Simulation summary

HSEsol gives CsErTe2 (P6_3/mmc) an atomic volume of 37.3 Å3/atom.
r²SCANh predicts that GeO8Ti3 (C222) has an atomic volume of 11.1 Å3/atom.
r2SCAN gives ilmenite NaO3Sb an atomic volume of 13.0 Å3/atom. Experiment gives it a volume of 12.92 Å³/atom (diffraction).
r2SCAN predicts that B2C4Pa3 (Immm) has an atomic volume of 12.9 Å3/atom.
r2SCAN predicts that cubic Mn7O12Pb has an atomic volume of 10.2 Å3/atom.
r2SCAN predicts that CoAl6 (Cmcm) has an atomic volume of 14.7 Å3/atom.
r²SCAN+U+rVV10 predicts that Co3Li4O16Sb2Ti3 (Cm) has an atomic volume of 10.5 Å3/atom.
optB86b-vdW gives Rb2GeBr2F4 (I4/mmm) an atomic volume of 21.8 Å3/atom.
r2SCAN predicts that La3Ge2Cl (C2/m) has an atomic volume of 29.9 Å3/atom.
r2SCAN gives BiClO2Pb (Cmcm) an atomic volume of 19.7 Å3/atom. When BiClO2Pb (Cmcm) is measured, the volume is 19.49 Å³/atom (diffraction).
PBEsol gives SbSc6Se4 (Cmcm) an atomic volume of 20.6 Å3/atom.
r²SCAN+U gives Cu3O2(BO3) (P21/c) an atomic volume of 10.0 Å3/atom.
r²SCAN+U predicts that Mn3Ni2O8 (C2/m) has an atomic volume of 10.0 Å3/atom.
HSEsol gives In4SnTe8 (R3m) an atomic volume of 32.9 Å3/atom.
r²SCAN+rVV10 predicts that Ca3Se4Sn (P4/mmm) has an atomic volume of 26.2 Å3/atom.
r2SCAN predicts that Ti3W13 (R-3m) has an atomic volume of 15.8 Å3/atom.
r²SCAN+rVV10 gives wurtz-stannite Ag2CdGeS4 an atomic volume of 22.6 Å3/atom.
HSE06 gives CdMg2S4Zn (I-42m) an atomic volume of 22.6 Å3/atom.
r2SCAN gives Au4Cd4K5 (I4/m) an atomic volume of 30.1 Å3/atom.
r²SCAN+rVV10 gives SrPtSn (Pnma) an atomic volume of 24.0 Å3/atom. Experimentally, it has a volume of 23.97 Å³/atom (diffraction).
r²SCAN+rVV10 predicts that GaGePSr2 (P2_1/m) has an atomic volume of 28.1 Å3/atom.
r2SCAN gives full-Heusler MnNi2Sb an atomic volume of 13.7 Å3/atom. Experimentally, it has a volume of 13.50 Å³/atom (diffraction).
r2SCAN gives In3Pd2Sc3 (P-62m) an atomic volume of 20.3 Å3/atom.
r2SCAN gives Al12Mg16Sn (I-43m) an atomic volume of 19.8 Å3/atom.